Calculated properties

| Compound | Symmetry | Case | Method | Remark | Result | measured |
|---|---|---|---|---|---|---|
| Na2HfSb2 | P-3m1 | - | r2SCAN | - | average volume per atom 27.5 Å3/atom | - |
| Cu2Ge3As4 | I-4m2 | - | a learned potential, quasi-harmonic to first order, on a structure that the potential relaxed and DFT didn't | - | coefficient of linear thermal expansion parallel to c at 300 K (machine learning force field) 0.0 ppm/K | - |
| SrNi2P2 | I4/mmm | - | r2SCAN | - | ρ_calc 5.28 g/cc; energy above the lowest-energy combination of other phases -1 meV per atom; cohesive energy per atom 4.45 eV atom⁻¹; electronic density of states at the Fermi level N(EF) 0.59 per eV per atom | - |
| La3LuSe6 | Pnnm | - | r2SCAN+rVV10 | - | magnetic moment 0.00 μ_B/atom | - |
| kyawthuite (BiSbO4) | C2/c | - | r2SCAN | - | Fröhlich αe 2.38; binding energy of the large electron polaron 144.2 meV; average energy of the polar LO modes 58 meV; ε∞ (polaron model input) 4.95; static relative permittivity εs entering the polaron model 19.8 | - |
| Na2Ca3AuSb3 | Amm2 | - | HSE06 | - | energy above the lowest-energy combination of other phases 9 meV per atom | - |
| monoclinic YNbO4 | - | temperature: 600 | Boltzmann equation in PET-MAD (on a structure that the potential relaxed and DFT didn't) | - | mean lattice thermal conductivity κL at 600 K (BTE, machine learning potential) 2.70 W/m-K; κL along the highest-κL direction (BTE, MLIP, 600 K) 3.20 W/m-K; MLIP-BTE phonon thermal conductivity at 600 K, minimised over all directions 2.00 W/m-K; κL anisotropy (max/min) at 600 K from the phonon BTE with an ML potential 1.60; orientation-averaged phonon thermal conductivity at 600 K excluding phonon-isotope scattering (BTE with MLIP force constants) 2.70 W/m-K; mean frequency-normalised phonon linewidth at 600 K from MLIP-based Boltzmann transport 5.6 % | - |
| wurtzite-derived Zn2SbN3 | - | - | HSE06 | - | calculated bandgap 1.53 eV | Zn2SbN3 (alloy, P63mc): band gap = 1.55 eV (film, 4.25 K, near-band-edge photoluminescence) |
| Zr3Sb | #223 | - | r2SCAN+rVV10, for the best-conducting or the mean polarisation | - | lowest plasmon energy (best-conducting or mean polarization) 17.74 eV | - |
| RbAgCdS2 | #14 | temperature: 300 | Boltzmann equation in PET-MAD, on a structure that the potential relaxed and DFT didn't | - | coherence (tunnelling) conductivity normalised to total κL at 300 K (BTE, MLIP force constants) 42 %; relative contribution of four-phonon processes to the scattering of heat-carrying modes at 300 K, from the Boltzmann transport equation with a machine-learned potential 16 %; phonon MFP at 50% of cumulative κL at 300 K from the Boltzmann transport equation with an MLIP 13.6 nm | - |
| ZrPtP | #187 | - | r2SCAN, for the best-conducting or the mean polarisation | above a zero of ε1 at 1.11 eV that is too damped to count | lowest plasmon energy (best-conducting or mean polarization) 6.77 eV | - |
| rhombohedral GeSe | R3m | - | r2SCAN+rVV10 | - | calculated EP at the smallest direct gap 1.20 eV | - |
| Ca2BeAsP | #36 | - | HSE06 | - | E_f -1.02 eV atom⁻¹ | - |
| BaAl(BO3)F2 | P63/m | - | r2SCAN | - | E_f -3.45 eV atom⁻¹ | - |
| BaAu2Sc2O5 | #123 | - | r2SCAN | - | magnetic moment 0.00 μ_B/atom | - |
| ScNbB4 | #71 | - | r2SCAN | - | room-temperature resistivity 8.0 uOhm cm | - |
| Mg2CoH6 | #225 | - | PBEsol | - | ρ_calc 2.98 g/cc; electronic density of states at the Fermi level N(EF) 0.24 per eV per atom | - |
| LiMoO3 | #161 | - | r2SCAN | - | average volume per atom 10.2 Å3/atom | - |
| ThWB2 | #62 | - | r2SCAN | - | magnetic moment 0.00 μ_B/atom | - |
| Ca2MgTe2I2 | #166 | - | HSE06+D3 | - | magnetic moment 0.00 μ_B/atom | - |
| TbZrS2 | R-3m | - | r2SCAN | - | bulk modulus B0 120 GPa | - |
| Ba(N3)I | I4/mmm | - | HSE06 | - | calculated bandgap 4.65 eV | - |
| Rb2AgSbI6 | R-3 | - | HSE06 | - | calculated bandgap 1.37 eV | - |
| wurtzite BP | P63mc | - | r2SCAN | - | ρ_calc 2.97 g/cc; energy above the lowest-energy combination of other phases 14 meV per atom; cohesive energy per atom 5.26 eV atom⁻¹ | BP (F-43m): cohesive energy = 5.04 eV per atom (heats of formation); BP (cubic, F-43m): density = 2.97 g/cm³ (theoretical density) |